{"compound": "Ti3Cu2Al4", "space_group": "C2/m", "system": "(010) face, 8.5 Å thick", "method": "AM05", "work function [eV]": 4.16}
{"compound": "Y2Sn3Si", "space_group": "C2221", "method": "DFT (PBEsol)", "density of states within about 0.4 eV of the Fermi level [states/eV per atom]": 0.451, "highest zone-centre vibration of the computed cell [cm⁻¹]": 310.7}
{"compound": "Nb2AlC MAX phase", "method": "r2SCAN meta-GGA", "lattice constant a [Å]": 3.106, "lattice constant c [Å]": 13.93, "density [g/cm³]": 6.415, "mean distance to the nearest neighbour [Å]": 2.354, "mean distance from Al to its 12 nearest neighbours [Å]": 2.987, "measured": "a = 3.106 Å (powder, X-ray diffraction), density 6.5 g/cm³ (theoretical density from lattice parameters)"}
{"compound": "Al2Rh2Ni3Ag", "space_group": "P-4m2", "method": "DFT (PBEsol)", "volume [Å³ per atom]": 12.7}
{"compound": "NaZnP", "space_group": "P63/mmc", "system": "neutral Kr in an interstitial position (Kr_i), supercell of 24 atoms", "method": "r2SCAN meta-GGA", "largest shift of a host atom [Å]": 0.892}
{"compound": "IrNiSe4", "space_group": "C2/m", "system": "2D form, 3-layer slab", "method": "rev-vdW-DF2", "work function [eV]": 5.48}
{"compound": "ordered In0.5Ga0.5Te", "system": "Ni substitutional on In (Ni_In) in a sheet, 1-in-9 replacement", "method": "HSE06 hybrid DFT", "largest spin moment on one atom [μB]": 1.347}
{"compound": "Pd3Tl2Se2", "space_group": "R-3m", "method": "DFT-LDA", "density of states within about 0.4 eV of the Fermi level [states/eV per atom]": 0.540}
{"compound": "ordered Ba0.5Sr0.5MgBi2", "space_group": "I4mm", "system": "(100) face, 9.3 Å thick", "method": "HSE06 hybrid DFT", "calculated smallest direct gap [eV]": 0.155}
{"compound": "B1 ScN", "system": "neutral Sc-site vacancy (V_Sc), 32-site supercell, μ_N at the N-rich limit", "method": "DFT (PBEsol)", "formation energy [eV]": 5.45}
{"compound": "monoclinic Lu2O3", "system": "(100) face, 4.5 Å thick", "method": "DFT (PBEsol)", "surface energy [J/m²]": 1.37}
{"compound": "thortveitite-type Sc2Ge2O7", "space_group": "C2/m", "system": "Ni substituting for Ge, 1 in 8", "method": "HSE06 hybrid DFT", "substitution energy [eV]": 4.75}